Calculated properties

Within rVV10, hexagonal lanthanum oxide ((101̄0)-plane biaxial strain: +1.6%) is found to have a calculated electronic band gap of 3.71 eV. In the lab, unstrained La2O3 (P-3m1) shows a band gap of 6.0 eV (indirect, approximate).
Within DFT (PBEsol), In₅AlSb₅As (#156) is found to have a calculated electronic band gap of 0.00 eV.
Within DFT (PBEsol), ordered GaP₀.₆As₀.₄ (#44) (cell parameters taken from In₅P₃As₂) is found to have a calculated electronic band gap of 0.00 eV. As measured, unstrained GaP0.6As0.4 (alloy, F-43m) has a band gap of 2.1 eV (300 K).
ordered Mg₀.₅Zn₀.₂₅Cd₀.₂₅Se (#8) ((010)-plane biaxial strain: +3%) was studied in SOGGA, where its calculated electronic band gap equals 1.20 eV.
Rb₃AgTe (#176) (cell parameters taken from Cs₃AgTe) was studied in DFT (PBEsol), where its calculated electronic band gap equals 0.00 eV.
ordered Cd₀.₂Hg₀.₄Zn₀.₄Te (#160) was studied in r²SCAN+D3(BJ), where its calculated electronic band gap equals 0.52 eV.
Au2Al2SeS3 (C2) (on the lattice of Ag2Al2SeS3) was studied in HSE06 hybrid DFT, where its calculated electronic band gap equals 2.67 eV.
ordered In₀.₂₅Al₀.₇₅As₀.₅Sb₀.₂₅P₀.₂₅ (#6) (cell parameters taken from InGa₃As₂SbP) was studied in HSE06 hybrid DFT, where its calculated electronic band gap equals 1.23 eV.
VRuAuZn (#216) was studied in BLYP, where its calculated electronic band gap equals 0.00 eV.
Within HISS, HfSc₃Ga₄Sb₄ (#107) (cell parameters taken from HfTi₃Ga₄Sb₄) is found to have a calculated electronic band gap of 0.00 eV.
Within HSE06 hybrid DFT, ScSH (P-6m2) is found to have a calculated electronic band gap of 1.71 eV.
ordered In₀.₆Al₀.₄P₀.₂As₀.₈ (#160) was studied in r2SCAN meta-GGA, where its calculated electronic band gap equals 0.95 eV.
MgHg2Se3 (Cmc21) was studied in ωB97X, where its calculated electronic band gap equals 5.26 eV.
Within HSE06 hybrid DFT, SrPbTeO6 (P312) is found to have a calculated electronic band gap of 3.36 eV.
Within WC, LaSc₂NC₂ (#164) is found to have a calculated electronic band gap of 0.00 eV.
AuBiS₂ (#166) ((0001)-plane biaxial strain: -0.75%) was studied in HSE06 hybrid DFT, where its calculated electronic band gap equals 1.33 eV.
Within DFT (PBEsol), cubic zirconium(IV) nitride is found to have a calculated electronic band gap of 0.75 eV. When Zr3N4 (I-43d) is measured, the band gap is 1.6 eV (cubic Th3P4 type, direct; spectroscopy combined with theory, soft X-ray spectroscopy).
MnAlH₆ (#148) was studied in HSE03 (remark: doubtful: it relaxed to a cell whose proportions differ from the given one's by over 8%), where its calculated electronic band gap equals 0.00 eV.
Within DFT (PBEsol), Ta₄Pt (#87) is found to have a calculated electronic band gap of 0.00 eV.
Within PBEsol+DMFT, TiZnAl2 (I4/mmm) is found to have a calculated electronic band gap of 0.00 eV.
Within HSE12s, TaN₂F₄ (#2) (under uniaxial strain of -1.5% in the [001] direction) is found to have a calculated electronic band gap of 0.00 eV.
ordered PbSnS₁.₅Te₀.₅ (#8) was studied in HISS, where its calculated electronic band gap equals 0.77 eV.
Within r2SCAN meta-GGA, rock-salt aluminum nitride is found to have a calculated electronic band gap of 5.52 eV. Measurements on AlN (2H, P63mc) find a band gap of 6.2 eV (direct).
HfW₂MoSi₄ (#6) was studied in r²SCAN+SOC, where its calculated electronic band gap equals 0.00 eV.
Within DD-RSH-CAM, Cd2Zn4S3Se3 (P3m1) (-0.5% biaxial strain in the (10-10) plane) is found to have a calculated electronic band gap of 2.23 eV.
Within HSE06 hybrid DFT, Mg₄HfGe₃O₁₂ (#2) is found to have a calculated electronic band gap of 5.06 eV.
Within DFT (PBEsol), Fr₂BaCl₄ (#139) is found to have a calculated electronic band gap of 4.35 eV.
HfSnO₄ (#15) was studied in HSE06 hybrid DFT, where its calculated electronic band gap equals 4.93 eV.
ordered Sr₀.₅Ca₀.₅Sb₂ (#2) ((001)-plane biaxial strain: +0.5%) was studied in AM05, where its calculated electronic band gap equals 0.00 eV.
Cd₄Hg₂STe₅ (#156) ((0001) biaxial strain, ε∥ = +2%, ε⊥ = 0) was studied in M08-HX, where its calculated electronic band gap equals 2.52 eV.
Within TASK, CsCdAs (#12) is found to have a calculated electronic band gap of 1.86 eV.
cubic Laves phase ZrNi₂ was studied in HSE12s, where its calculated electronic band gap equals 0.00 eV.